Computed values

At the LDA level, cubic perovskite CaCsF3 shows a polycrystalline shear modulus in the Voigt-Reuss-Hill approximation of 33.84 GPa, a Young's modulus (Voigt–Reuss–Hill average) of 86.64 GPa, a stiffness matrix element C11 of 133.8 GPa, a stiffness matrix element C12 of 31.58 GPa and a stiffness matrix element C44 of 25.53 GPa. Experiment gives it a shear modulus of 30.6 GPa (Voigt average of measured elastic constants), a C11 of 102 GPa, a C12 of 25.3 GPa and a C44 of 25.5 GPa.
According to GGA-PBE, a two-dimensional (2D) nanosheet of GdYBr6 (gadolinium yttrium bromide) (in-plane εxx = εyy = +0.5%) has a net magnetization of 0.88 μB/atom.
At the GGA-PBEsol level, ordered BaZr0.5Ti0.5O3 (space group P4/mmm, #123) shows an a-axis length of 4.100 angstrom, a c lattice constant of 8.130 angstrom, a density of 6.195 g/cm^3, an average nearest-neighbor distance of 2.172 angstrom, a shortest Zr–X distance (X in the first shell) of 2.050 angstrom and a maximum first-shell bond length around zirconium of 2.128 angstrom.
According to rVV10, rock-salt PbSe (starting from the R3m structure) has a ΔHf of -0.58 eV per atom. Experiment gives it a formation enthalpy of -103 kJ/mol (cubic).
At the GGA-PBEsol level, the Nb-W-Zn compound Nb3W3Zn4 (space group Amm2, #38) (-3.6% biaxial strain in (010), no Poisson relaxation) shows a density of states within about 0.2 eV of the Fermi energy of 0.397 states/eV per atom.
At the LAK level, ordered Ge0.5Si0.5O2 (space group Pmma, #51) shows a calculated band gap of 4.63 eV.
According to MS2, ScTaO4 (scandium tantalum oxide) (space group P-4m2, #115) (lattice parameters set to YTaO4 values) has a hole effective mass mh* harmonically averaged over directions of 1.661 mₑ.
At the PBE+D3(BJ) level, WSSe (space group P-6m2, #187) shows a mean atomic volume of 18.6 A^3/atom.